DFT results

With GGA-PBE, we obtain for TiGeO₄ [P4̄2₁m] ((001) in-plane biaxial strain of -2.25%, no out-of-plane cell relaxation) an energy relative to the unstrained cell of 15.72 meV/atom and a mean in-plane stress, positive in tension of -11.05 GPa.
With WC, we obtain for Mg₂TiGeO₆ [R3] a computed smallest direct gap of 3.324 eV.
With PET-OMAD-S (machine-learned potential), we obtain for Zr₂TiPdSi₄ [Pm] (+1.2% (010) biaxial strain) a volume of 16.3 Å³ per atom.
Calculations on zinc blende SnGe with GFN1-xTB (tight binding) yield a shear modulus (Hill average) of 20.12 GPa, a Young's modulus (Hill average) of 54.70 GPa, an elastic constant C11 of 84.72 GPa, an elastic constant C12 of 54.83 GPa and an elastic constant C44 of 24.55 GPa.
Calculations on CaF2-type cobalt disilicide (-3% (001) biaxial strain) with GGA-PBEsol yield a lowest optical phonon at the zone centre (negative if imaginary) of 315.9 cm⁻¹.
Calculations on In₃GaSe₃S [P3m1] (+2.4% (0001) biaxial strain) with PBE+D3(BJ) yield a lattice constant a of 4.013 Å, a lattice constant c of 16.16 Å, a density of 5.034 g/cm³, a mean distance to the nearest neighbour of 2.603 Å, a shortest distance from In to its first shell of neighbours of 2.566 Å and a longest distance from In to its first shell of neighbours of 2.797 Å.
With GGA-PBEsol, we obtain for ScZrTaV [Pmm2] (+1.5% (001) biaxial strain) a lattice constant a of 3.410 Å, a lattice constant b of 4.538 Å, a lattice constant c of 4.849 Å, a density of 8.147 g/cm³, a mean distance to the nearest neighbour of 2.865 Å and a shortest distance from V to its first shell of neighbours of 2.857 Å.
With r²SCAN, we obtain for HVO₂ [Cmcm] (remark: doubtful) a computed band gap of 0.00 eV.
With GGA-PBEsol, we obtain for a 2D sheet of TiSSe (+2.4% in-plane uniaxial strain perpendicular to the shortest lattice vector, other dimensions fixed) a density of states within about 0.2 eV of the Fermi level of 0.252 states/eV per atom, an energy relative to the unstrained cell of 3.973 meV/atom and a uniaxial stress, positive in tension of 1.705 N/m.
Calculations on ZrMoN2 [C2/m] (-1.6% biaxial strain in the (001) plane) with GGA-PBEsol yield a longest distance from Mo to its first shell of neighbours of 2.325 Å and a strain normal to the (001) plane of 1.036 %.
Calculations on CaTiO3 [Pm-3m] (on the lattice of PbTiO3) with revPBE yield a hole mass (harmonic mean over directions) of 1.272 m_e.
Calculations on Li₂ZrMoO₄ [P6̄m2] (-3% (0001) biaxial strain) with GGA-PBEsol yield a lattice constant a of 2.845 Å, a lattice constant c of 10.68 Å, a density of 5.878 g/cm³, a mean distance to the nearest neighbour of 2.041 Å, a shortest distance from Zr to its first shell of neighbours of 2.179 Å and a longest distance from Zr to its first shell of neighbours of 2.179 Å.
With GGA-PBEsol, we obtain for a sheet of MoReS4 (-1.6% biaxial strain in its plane) (remark: doubtful: the average over energy may be far from the value at the Fermi level itself, and can even change the other way) a density of states within about 0.2 eV of the Fermi level of 0.491 states/eV per atom.
With PBE+D3(BJ), we obtain for ScTaSb2Cl2 [P2/m] (on the lattice of ScTaBi2Cl2) a density of states within about 0.2 eV of the Fermi level of 0.413 states/eV per atom.
Calculations on Ti₂WMoAl₁₂ [I4/mmm] (external pressure of 6 GPa) with GGA-PBEsol yield a lattice constant a of 5.287 Å, a lattice constant c of 16.56 Å, a density of 5.017 g/cm³, a mean distance to the nearest neighbour of 2.643 Å, a shortest distance from Al to its first shell of neighbours of 2.643 Å and a longest distance from Al to its first shell of neighbours of 2.801 Å.
Calculations on RbTaF₃ [Pm3̄m] (using the RbVF₃ cell parameters) with PBE+rVV10L (remark: doubtful: a missing or small moment may come from starting with too little spin, or none) yield a density of states within about 0.4 eV of the Fermi level of 0.829 states/eV per atom.
With r²SCAN, we obtain for Cd₂Hg₃ZnTe₆ [P3m1] (P3m1-type order, 10% pairs of dissimilar atoms) an energy relative to the P3m1 order with 20% unlike pairs of 0.359 meV/atom.
With HSE06@PBE, we obtain for CsAu₃O₂ [P3̄m1] (-2.25% (101̄0) biaxial strain) a computed band gap of 2.74 eV.
With GGA-PBEsol, we obtain for SrCaF4 [R-3m] (+3% biaxial strain in the (0001) plane) a lowest optical phonon at the zone centre (negative if imaginary) of 109.3 cm⁻¹.
Calculations on LaAgOS (lanthanum silver oxysulfide) [P4/nmm] with PET-MAD-S 1.6 (machine-learned potential) yield a volume of 18.7 Å³ per atom. When LaAgOS (P4/nmm) is measured, the volume is 18.74 Å³/atom (diffraction).
With SevenNet-l3i5 (machine-learned potential), we obtain for CoAgCu₂Al₆ [P3m1] ([0001] axis strained uniaxially by -0.8%) a volume of 15.3 Å³ per atom.
With r²SCAN, we obtain for Hf2WVO8 [Cmmm] (-1% biaxial strain in the (100) plane) a longest distance from Hf to its first shell of neighbours of 2.113 Å and a strain normal to the (100) plane of 0.367 %.
Calculations on TaW2N3 [R32] with GGA-PBEsol yield a volume of 10.3 Å³ per atom.
Calculations on CdZnO₂ [P3m1] with GGA-PBE (remark: doubtful: the gap is so narrow that the bands may be crossed or inverted) yield a computed band gap of 0.03 eV.